AgPdZn (space group I4mm, no. 107) by DFT (PBEsol) => cell volume per atom 14.8 Å^3/atom
Cl6LiRu (space group R-3, no. 148) by HSE06 hybrid DFT (remark: not the ground state) => cell volume per atom 23.7 Å^3/atom
Al5P3Se3 (space group Pmm2, no. 25) by rSCAN => cell volume per atom 22.5 Å^3/atom
A15 Mo3Pt (space group Pm-3n) by TM => cell volume per atom 15.4 Å^3/atom [measured: volume 15.50 Å³/atom (diffraction)]
Al2InN4Sc (space group P-4m2, no. 115), +2.4% biaxial strain in the (001) plane by DFT (PBEsol) => cell volume per atom 12.7 Å^3/atom
Au4BaCaSi4 (space group Cmmm, no. 65) by rMS-RPBEl => cell volume per atom 20.0 Å^3/atom
Al2As3In (space group Imm2, no. 44) by r2SCAN meta-GGA => cell volume per atom 24.5 Å^3/atom
InIr2Ti (space group I4/mmm, no. 139) by r2SCAN meta-GGA => cell volume per atom 15.7 Å^3/atom
CuInBi (space group P63mc) by HSE06 hybrid DFT => cell volume per atom 24.0 Å^3/atom
zinc-blende copper(I) bromide by HSE06 hybrid DFT => cell volume per atom 23.5 Å^3/atom [measured: volume 23.09 Å³/atom (diffraction)]
AlCdIrTi (space group F-43m, no. 216) by r²SCAN+D3(BJ)-ATM => cell volume per atom 15.6 Å^3/atom
Pt3Y2Zn (space group R-3m, no. 166) by PET-OMat-S (machine-learned potential) => cell volume per atom 18.7 Å^3/atom